Calculated properties

| compound | symmetry | system | theory | remark | result | expt. |
|---|---|---|---|---|---|---|
| ordered Sn0.5Ge0.5O2 | Cmmm, No. 65 | (100) biaxial strain, ε = -2.4% | r2SCAN | - | volume 10.3 Å³/atom | - |
| Sc6NiPt3Cu6 | P-6, No. 174 | under 1.5 GPa | PBEsol | - | volume 16.2 Å³/atom | - |
| C22H12Te4 | P-1, No. 2 | - | LDA | - | volume 11.9 Å³/atom | - |
| LiSe | Cmce, No. 64 | - | HSE06 | - | mean electron effective mass 0.55 m_e | - |
| Ti5WIr4 | P4/mmm, No. 123 | - | MACE-MPA-0 (machine-learned potential) | without LO-TO splitting | highest zone-center phonon frequency 290 cm-1 | - |
| UAsTe | P4/nmm, No. 129 | (001) biaxial strain, ε = +1.5% | MS0 | - | volume 25.2 Å³/atom | unstrained UAsTe (P4/nmm): volume = 25.36 Å³/atom (diffraction) |
| Y2CN2O2 | P-3m1, No. 164 | - | PBEsol | - | computed smallest direct gap 3.918 eV | - |
| MgMoF6 | P-31c, No. 163 | (0001) biaxial strain, ε = -1.6% | r2SCAN | - | volume 12.4 Å³/atom | - |
| In2AlGaTe4 | Cm, No. 8 | - | PBEsol | - | formation energy -0.28 eV/atom | - |
| Mn2FeAs | F-43m, No. 216 | uniaxial [111] strain of +0.5% | PBEsol+DMFT | - | largest lasting moment of a d shell in the paramagnet 2.793 μB; largest instantaneous moment of a d shell 3.091 μB | - |
| Ti6In2N | P-3m1, No. 164 | under 4.5 GPa | LDA | - | density of states within about 0.2 eV of the Fermi level 1.219 states/eV per atom | - |
| BaLa2O4 | Cmcm, No. 63 | uniaxial [100] strain of -0.75% | r2SCAN | - | mean electron effective mass 0.73 m_e | - |
| PdAgZnGa | F-43m, No. 216 | - | HSE06 | without LO-TO splitting | highest zone-center phonon frequency 156 cm-1 | - |
| Ca4TeSF4 | Cmmm | +1.2% uniaxial strain along [010] | HSE06 | - | computed smallest direct gap 3.595 eV; median energy of the optical transitions 6.783 eV | - |
| Ti6RhCu | I4/mmm, No. 139 | - | PET-OMat-S (machine-learned potential) | - | volume 15.9 Å³/atom | - |
| Ba2AlO4 | I4/mmm, No. 139 | in the Ba2InO4 lattice | r2SCAN | - | mean distance to the nearest neighbour 2.197 Å; mean distance from the Al site to its 6 nearest neighbours 2.028 Å | - |
| Nb5Ir4Pd | P4/mmm, No. 123 | - | r2SCAN | - | lattice constant a 2.853 Å; lattice constant c 19.59 Å; density 13.96 g/cm³; mean distance to the nearest neighbour 2.792 Å | - |
| Mg2CdGe4O7 | R3m, No. 160 | - | MACE-MPA-0 (machine-learned potential) | without LO-TO splitting | highest zone-center phonon frequency 538 cm-1 | - |
| Mg2Zr2PdPtIn2 | P-4m2, No. 115 | - | LDA | - | density of states within about 0.2 eV of the Fermi level 0.378 states/eV per atom | - |
| NbWSe4 | Cm, No. 8 | in the NbWS4 lattice | LAK | - | density of states within about 0.2 eV of the Fermi level 0.405 states/eV per atom | - |
| C10H8Cl2CuI2N2 | P-1 | +1.5% uniaxial strain along [100] | r2SCAN+D3(BJ) | - | volume 13.5 Å³/atom | unstrained C10H8Cl2CuI2N2 (P-1): volume = 13.66 Å³/atom (120 K, diffraction) |
| CaTi2O4-type Fe3O4 | - | under 15 GPa | r2SCAN | not the ground state | longest distance from Fe to its first shell of neighbours 2.101 Å; change in volume -5.889 % | - |
| Zr5Pt3 | P-4m2 | - | r2SCAN | - | volume 19.1 Å³/atom | - |
| UIrGa5 | P4/mmm | - | WC | - | density of states within about 0.2 eV of the Fermi level 0.569 states/eV per atom | - |
| Mo5Ru | C2/m | - | r2SCAN | - | formation energy 0.27 eV/atom | - |
| Ti5In4 | I4/mmm, No. 139 | - | BEEF-vdW | doubtful: it includes the strain energy of another functional's geometry | formation energy -0.04 eV/atom | - |
| Nb2BiS6 | C2/m, No. 12 | - | LAK | - | computed band gap 0.00 eV | - |
| C8H4N2 | P21/c, No. 14 | under 3 GPa | r2SCAN | - | computed band gap 3.15 eV | - |
| CaInAsSe | R3m, No. 160 | - | SevenNet-0 (machine-learned potential) | - | volume 32.9 Å³/atom | - |
| Cs2TeAt6 | I4/mmm, No. 139 | - | OFR2 | doubtful | hole mass (harmonic mean over directions) 0.777 m_e | - |
| CS2 | P42/mnm, No. 136 | - | r2SCAN+D3(BJ) | - | elastic constant C33 8.97 GPa; elastic constant C44 3.58 GPa; Poisson's ratio (Hill average) 0.338 | - |
| W3Ir | Pm-3n, No. 223 | - | MACE-MPA-0 (machine-learned potential) | - | bulk modulus 402 GPa | - |